Computed values

hexagonal Se2 Te2 Ti1 W1 [P-6m2, hexagonal], F_i[0], 24-atom supercell, elemental reference states by DFT (LDA) (remark: doubtful: it includes the strain energy of another functional's geometry) => formation energy -1.86 eV
SrZn2Si2 [Imm2] by MACE-MPA-0 (machine-learned potential) => cell volume per atom 19.7 Å³ per atom
monoclinic K6 O7 Si2 [P2_1/c, monoclinic], F_O (site 3 of 4), sublattice concentration 1/14 by DFT (r2SCAN) => a 6.598 Å, length of lattice vector b 8.977 Å, lattice constant c 10.87 Å, mean distance between the dopant and the closest atom 1.688 Å, relative change in volume per atom 5.327 %
orthorhombic C4 Ta3 Ti1 [Pmmm, orthorhombic], Hf_Ta (site 2 of 2), sublattice concentration 1/12 by PET-OMat-S (machine-learned potential) => substitution energy E_sub -0.78 eV
open-framework Si (Si24) by DFT (r2SCAN) => a 3.829 Å, length of lattice vector b 10.71 Å, lattice constant c 12.67 Å [measured: a = 3.815, b = 10.684, c = 12.628 Å (single crystal, 100 K, single-crystal X-ray diffraction, on the paper's own axes)]
2H-SiC, As_C, sublattice concentration 1/24 by SevenNet-l3i5 (machine-learned potential) => substitution energy E_sub 2.42 eV
monoclinic Nb1 P2 Ta1 [Pc, monoclinic], (010) face, thickness t = 4.7 Å by WC => calculated E_gap 0.00 eV
BiSbSe2Te [R3m], sheet, 2 layers by MACE-MPA-0+D3(BJ) (machine-learned potential) => cleaving energy 0.40 J/m2